First-principles data

Within SevenNet-l3i5 (machine-learned potential), BaPbZr2O6 (space group Pmm2) is found to have a bulk modulus of 125 GPa.
yttrium niobate (space group P-4m2) was studied in DFT (PBE) (remark: doubtful), where its electron effective mass equals 0.57 m_e.
Within PET-OMat-S+D3(BJ) (machine-learned potential), Ga8TeSe7 (space group P3m1) is found to have a formation energy of -0.5 eV/atom.
Within DFT (PBEsol), Ag2AlGaTe4 (space group I-4) is found to have a computed band gap of 0.5 eV.
PbSi2N4 (space group I-42d) was studied in DFT (PBE) (remark: doubtful), where its static dielectric constant equals 17.
ScNbPSe2 (space group R3m) was studied in optB88-vdW, where its formation energy equals -1.2 eV/atom.
GeSi9 (space group Cm) (+2% axial strain along [010] at fixed cross-section) was studied in HSE06@PBE, where its computed smallest direct gap equals 1.569 eV.
Within r2SCAN meta-GGA, TaMo3N4 (space group R-3m) is found to have a density of states within about 0.2 eV of the Fermi level of 0.618 states/eV per atom.
Measurements on RbI (rocksalt, Fm-3m) at ambient pressure find a band gap of 6.1 eV. rubidium iodide (space group P6_3/mmc) (P = 1 GPa, initial space group P63/mmc) was studied in DFT (PBE), where its computed smallest direct gap equals 3.863 eV.
In the lab, LiAlO2 (P41212) shows a formation enthalpy of -1190 kJ/mol (298 K, Kubaschewski's thermochemical tables). Within DFT (PBEsol), lithium metaaluminate (space group P4_12_12) is found to have a formation energy of -2.8 eV/atom.
InAlSb2 (space group P3m1) (17% unlike-species pairs, P3m1 ordering) was studied in PBE+D3(BJ) (remark: doubtful: it includes the strain energy of another functional's geometry), where its energy relative to the P3m1 order with 33% unlike pairs equals 0.984 meV/atom.
Within PBE+D3, Si5C3Ge2 (space group R3m) (remark: doubtful: it includes the strain energy of another functional's geometry) is found to have a formation energy of 0.3 eV/atom.
Ga2AlAs3 (space group Imm2) (under biaxial strain of +1.6% in the (001) plane, other dimensions fixed) was studied in PBE+D3(BJ), where its computed band gap equals 0.6 eV.
When InCrO3 (Pnma) is measured, the ordered moment is 2.5 μB (for Cr, at 1.5 K, by neutron diffraction, on a polycrystal). InCrO3 (space group R3c) ((11-20) biaxial strain, ε = +1%) was studied in DFT (PBE), where its largest spin moment on one atom equals 2.711 μB, its energy relative to the unstrained cell equals 1.702 meV/atom and its mean in-plane stress, positive in tension equals 2.606 GPa.
Within MS2, Ta2VCN2 (space group P3m1) (remark: doubtful: it includes the strain energy of another functional's geometry) is found to have a formation energy of -0.8 eV/atom.
Within PET-OMat-S+D3(BJ) (machine-learned potential), Zr2I3Br3 (space group Pm) (remark: without LO-TO splitting) is found to have a highest zone-center phonon of 239 cm-1.
Within DFT (PBE), YScGaN3 (space group P3m1) is found to have an electron effective mass of 0.36 m_e.
La2PN (space group P4/mmm) (on the lattice of Y2PN) was studied in MACE-MPA-0 (machine-learned potential), where its elastic constant C44 equals 33.53 GPa, its Poisson's ratio (Hill average) equals 0.343, its longitudinal speed of sound in a polycrystal equals 6.110 km/s, its transverse speed of sound in a polycrystal equals 2.984 km/s and its elastic Debye temperature equals 373.8 K.
Tl2Cu2Cl3Br3 (space group Cm) was studied in DFT (PBEsol), where its density equals 5.989 g/cm³, its mean distance to the nearest neighbour equals 2.518 Å, its lattice constant a equals 11.75 Å, its lattice constant b equals 6.774 Å, its lattice constant c equals 6.165 Å and its β of the conventional cell equals 94.71 °.
Within r2SCAN+D4, Ga2SeS (space group P63mc) (-0.5% biaxial strain in the (0001) plane) is found to have a computed smallest direct gap of 1.916 eV.
2H-silicon carbide (space group P6_3mc) ((0001) biaxial strain, ε = +0.75%) was studied in rSCAN, where its lowest optical phonon at the zone centre (negative if imaginary) equals 271.5 cm⁻¹.
As measured, Sc2O3 (Ia-3) has a volume of 11.89 Å³/atom (296 K, diffraction). C-type scandium(III) oxide was studied in rigid-ion Morse (force field), where its volume equals 12 Å³/atom.
Ba2SrTi3O9 (space group Cmmm) (external pressure of 16 GPa) was studied in DFT (PBE), where its volume equals 12 Å³/atom.
Experimentally, CoSi (P213) has a formation enthalpy of -0.52 eV/atom (298 K). Within PW91, B2 cobalt monosilicide is found to have a formation energy of -0.3 eV/atom.